Benchmark for Ho4Sb3 (I-43d)

### Volume
| source | value | notes |
|---|---|---|
| r2SCAN+rVV10 | 26.67 Å³/atom | calculated |
| r2SCAN meta-GGA | 27.04 Å³/atom | calculated |
| expt. | 26.67 Å³/atom | diffraction |